Calculated properties

α-LiGaO2 (R-3m)
functional: vdW-DF-cx
atomic volume: 9.2 Å3/atom
experiment: LiGaO2 (Pna21): volume = 10.75 Å³/atom (diffraction)

Pb4SiGe (P4/mmm)
functional: r²SCAN
atomic volume: 30.1 Å3/atom

TiGeO4 (P-421m)
functional: SevenNet-l3i5 (machine-learned potential)
atomic volume: 10.2 Å3/atom

MoReS4 (Pmma)
functional: PBE+D3(BJ)
atomic volume: 17.0 Å3/atom

Sn2SeTe (R-3m)
functional: PET-OMAD-S (machine-learned potential)
atomic volume: 28.6 Å3/atom

In3GaPAs3 (Pmm2)
functional: optB88-vdW
atomic volume: 27.7 Å3/atom

Sn2Si4C5Ge (Cm)
functional: PET-OMat-S (machine-learned potential)
atomic volume: 13.8 Å3/atom

MgO
functional: WC
atomic volume: 9.6 Å3/atom
experiment: volume = 9.35 Å³/atom (300 K, diffraction)

Li4SeS (P4/mmm)
functional: SCAN
atomic volume: 16.7 Å3/atom

Nb4TaC5 (Amm2)
functional: GGA-PBE
atomic volume: 11.6 Å3/atom

fcc Ga
functional: GGA-PBEsol
atomic volume: 18.1 Å3/atom
experiment: Ga (Cmcm): volume = 18.68 Å³/atom (257 K, diffraction)

Cd3ZnSSe3 (Cm)
functional: PET-OMat-S (machine-learned potential)
atomic volume: 27.3 Å3/atom

SnSi3Ge4 (I-42m)
functional: PET-OMAD-S (machine-learned potential)
atomic volume: 22.8 Å3/atom

Mg2AgAu (Fm-3m)
functional: PET-MAD-S 1.6 (machine-learned potential)
atomic volume: 17.6 Å3/atom

ScInO3 (R-3)
functional: r2SCAN+rVV10
atomic volume: 12.1 Å3/atom

In3AlGa2P3As3 (Cm)
functional: GFN1-xTB (tight binding)
atomic volume: 24.1 Å3/atom